First-principles data

Calculations on WCoNi<sub>6</sub> (P4/mmm, no. 123) with PET-OMat-S (machine-learned potential) yield an energy of formation of 0.01 eV/atom.

Calculations on 3R-Nb<sub>2</sub>CS<sub>2</sub> with BEEF-vdW (remark: doubtful: it includes the strain energy of another functional's geometry) yield an energy of formation of -0.94 eV/atom.

Calculations on C<sub>10</sub>H<sub>10</sub>Cl<sub>2</sub>HgN<sub>6</sub>O<sub>2</sub> (P-1, no. 2) with r²SCAN+D3(BJ) yield an energy of formation of -0.27 eV/atom.

Calculations on K<sub>2</sub>CaTiSe<sub>4</sub> (P1, no. 1) with PET-OMat-S (machine-learned potential) yield an energy of formation of -1.37 eV/atom.

Calculations on Au<sub>7</sub>Ag<sub>2</sub> (P-31m, no. 162) with PBEsol yield an energy of formation of -0.04 eV/atom.

With PET-OMat-S (machine-learned potential), we obtain for URhP<sub>2</sub> (P4/nmm, no. 129) an energy of formation of -0.83 eV/atom.

Calculations on MgY2HfO6 (R3) with RPA@r²SCAN (remark: doubtful: it includes the strain energy of another functional's geometry) yield an energy of formation of -3.66 eV/atom.

Calculations on Ti<sub>3</sub>GaC<sub>2</sub> MAX phase with PET-OMAD-S (machine-learned potential) yield an energy of formation of -0.89 eV/atom.

With PBEsol, we obtain for InGa<sub>6</sub>Sb<sub>5</sub>As<sub>2</sub> (R3m, no. 160) an energy of formation of -0.15 eV/atom.

Calculations on KBiSTe (Cm) with HSE06 yield an energy of formation of -0.66 eV/atom.

Calculations on copper cobalt tin selenide (Cu<sub>2</sub>CoSnSe<sub>4</sub>) (I-42m, no. 121) with PBEsol yield an energy of formation of -0.19 eV/atom.

With revTPSS, we obtain for sodium tellurate (Na<sub>2</sub>TeO<sub>4</sub>) (Cmcm, no. 63) (remark: doubtful: it includes the strain energy of another functional's geometry) an energy of formation of -1.34 eV/atom. When Na2TeO4 (phase not stated) is measured, the formation enthalpy is -313 kcal/mol, or -1.94 eV/atom (298 K).

Calculations on In<sub>5</sub>AlP<sub>4</sub>Sb<sub>2</sub> (P3m1, no. 156) with rVV10 yield an energy of formation of -0.16 eV/atom.

With LAK, we obtain for Fe<sub>6</sub>GaCd (P4/mmm, no. 123) (remark: doubtful: it includes the strain energy of another functional's geometry) an energy of formation of 0.19 eV/atom.

Calculations on AgCu2AsSe4 (I-42m) with LDA yield an energy of formation of -0.09 eV/atom.

With RPA@PBEsol, we obtain for iron platinum (FePt) (R-3m, no. 166) (remark: doubtful: it includes the strain energy of another functional's geometry) an energy of formation of -0.25 eV/atom. As measured, FePt (P4/mmm) has a formation enthalpy of -45.9 kJ/mol (give or take 0.02).

With rev-vdW-DF2, we obtain for Ge<sub>2</sub>S<sub>2</sub>SeTe (Pm, no. 6) an energy of formation of -0.15 eV/atom.

With HSE06, we obtain for Ag<sub>3</sub>PSe<sub>4</sub> (P-43m, no. 215) an energy of formation of -0.15 eV/atom.

With PBEsol, we obtain for MgCoMn2B (P4/mmm) an energy of formation of 0.04 eV/atom.

With PBEsol, we obtain for YZrCo<sub>2</sub> (P4/mmm, no. 123) an energy of formation of -0.23 eV/atom.

With PET-OMat-S (machine-learned potential), we obtain for Au<sub>4</sub>CuIn<sub>5</sub> (P3m1, no. 156) an energy of formation of -0.10 eV/atom.

Calculations on Ag<sub>2</sub>InBi<sub>3</sub> (Amm2, no. 38) with PET-OMat-S (machine-learned potential) (remark: doubtful: it relaxed to a cell whose proportions differ from the given one's by over 8%) yield an energy of formation of 0.10 eV/atom.

With PBEsol, we obtain for BaLi4Bi2 (R-3m) an energy of formation of -0.70 eV/atom.

With r²SCAN+rVV10, we obtain for IrCo<sub>6</sub>Pt<sub>5</sub> (Cmmm, no. 65) (remark: doubtful: it includes the strain energy of another functional's geometry) an energy of formation of -0.10 eV/atom.